Q: What does HSE give for Bi3SeBr7 [P3m1, No. 156]?
A: The calculated smallest valence-to-conduction band separation at the same k-point is 3.15 eV.

Task: estimate the HSE result for KMgBi [P4/nmm, No. 129].
Answer: calculated smallest valence-to-conduction band separation at the same k-point 0.98 eV and calculated energy gap including spin-orbit interaction 0.37 eV
Measurements on it find a band gap of 0.02 eV (single crystal, 5.2 K, scanning tunnelling spectroscopy).

Q: What does HSE give for Mg3MoO6 [R-3, No. 148]?
A: The calculated smallest valence-to-conduction band separation at the same k-point is 3.94 eV and the calculated energy gap including spin-orbit interaction is 3.81 eV.

Task: estimate the HSE result for Rb4MgO3 [P-1, No. 2].
Answer: calculated smallest valence-to-conduction band separation at the same k-point 3.61 eV and calculated energy gap including spin-orbit interaction 3.58 eV